Calculated properties

Formula & Space group & Case & Theory & Volume [Å³ per atom] & experiment \\
\hline
Ni₂GeSi & P2₁/m & (001) biaxial strain, ε = -1% & DFT (PBEsol) & 12.4 & - \\
Fe7Ge4 & P-6m2 & +0.5% biaxial strain in the (11-20) plane & CHGNet 0.3.0 (machine-learned potential) & 12.9 & - \\
HfTaMoC₃ & C2/c & [010] axis strained uniaxially by +2% & PET-MAD-S 1.6 (machine-learned potential) & 11.3 & - \\
Se & C2/m & - & DFT (PBEsol) & 21.8 & Se (P21/c): volume = 29.25 Å³/atom (150 K, diffraction) \\
Na₂MgSe₂ & Ibam & - & DFT-LDA & 24.1 & - \\
TiTaMo₂ & Fm3̄m & - & DFT (PBE) & 16.4 & - \\
Mo₃Co & Cmmm & - & DFT-LDA & 13.8 & - \\
Hf₂Ti₂CN₃ & Cm & (001) biaxial strain, ε = -0.8% & r2SCAN meta-GGA & 10.7 & - \\